Tm6ReO12 (R-3): calculated and measured properties

### Volume
| source | value | notes |
|---|---|---|
| lab | 13.15 Å³/atom | diffraction |
| r²SCAN | 12.78 Å³/atom | calculated |